DFT results

K4CdP2 in R-3m, +3% uniaxial strain along [0001] by HSE06@PBE -> computed smallest direct gap 1.662 eV
In$_3$GaN$_4$ in Pm, No. 6, +1.2% shear deformation between [010] and [100] by PBEsol0 -> computed smallest direct gap 1.696 eV
ZrSnS$_3$Se in P3m1, No. 156 by DFT-PBE -> computed smallest direct gap 1.109 eV
Al$_2$B$_2$N$_3$As in Pmm2, No. 25 by HSE06@PBE -> computed smallest direct gap 1.634 eV
Mo$_2$SeTe$_3$ in P-6m2, No. 187, biaxial ε$_∥$ = +0.5%, (0001) plane by PBE0@PBE -> computed smallest direct gap 1.610 eV
BaSrTi2O6 in Fm-3m by HSEsol -> computed smallest direct gap 3.262 eV; vs measured: BaSrTi2O6 (alloy, Pm-3m): smallest direct gap 3.96 eV (film, optical transmittance)
SnWO5 in I4mm by DFT-HSE06 -> computed smallest direct gap 4.032 eV
Zn$_2$GaAl$_3$O$_8$ in Cm, No. 8, biaxial ε$_∥$ = +0.75%, (001) plane by DFT-PBE -> computed smallest direct gap 2.124 eV
MoSTe in P-3m1, No. 164, biaxial ε$_∥$ = -0.8%, (0001) plane by GW (G0W0 from LDA) -> computed smallest direct gap 1.655 eV
Ga$_2$PAs in P3m1, No. 156, using the Al$_2$PAs cell parameters by DFT-HSE06 -> computed smallest direct gap 1.475 eV; vs measured: GaP0.5As0.5 (alloy, F-43m): smallest direct gap 2.04 eV (polycrystal, 1e+17 carriers per cm³, 300 K, electroreflectance)
Au$_2$SiS$_3$ in Cc, No. 9 by SCAN -> computed smallest direct gap 1.669 eV
In$_8$Te$_2$Se$_5$S, freestanding sheet, +3% in-plane uniaxial strain perpendicular to the shortest lattice vector by HSE06@PBE -> computed smallest direct gap 2.012 eV
Sc$_7$InN$_8$ in C2/m, No. 12, uniaxial strain ε = +0.75% along [010] by DFT (LDA) -> computed smallest direct gap 0.359 eV
W$_4$SSe$_7$ in P3m1, No. 156, uniaxial strain ε = +1.2% along [1-100] by HSE06@PBE -> computed smallest direct gap 1.507 eV
Ba$_2$InSbSe$_5$ in Cmc2$_1$, No. 36, (001) plane strained biaxially by +3%, remaining dimensions unchanged by HSE06@PBE -> computed smallest direct gap 1.882 eV
cubic perovskite KNbO$_3$ by DFT-PBEsol -> computed smallest direct gap 2.185 eV